Simulation summary

NaSbP₂Se₆ [P2₁, #4]; r2SCAN; mean atomic volume 27 Å3/atom
NdAuSb₂ [P4/nmm, #129]; r2SCAN+rVV10; mean atomic volume 25 Å3/atom
KNb₂O₅ [Cmmm, #65]; r2SCAN; mean atomic volume 12 Å3/atom
LuNiSi [Pnma, #62]; r2SCAN; mean atomic volume 16 Å3/atom
BaPbP₂S₆ [Pc, #7]; r2SCAN; mean atomic volume 25 Å3/atom
CsCd₂ [Pmmn, #59]; LDA; mean atomic volume 35 Å3/atom
Tl₂Pd₅Te₂Se₄ [C2/m, #12]; r2SCAN; mean atomic volume 23 Å3/atom
BiScO3 [R3m]; r2SCAN; mean atomic volume 15 Å3/atom [experimental value: BiScO3 (C2): volume 13.73 Å³/atom (diffraction)]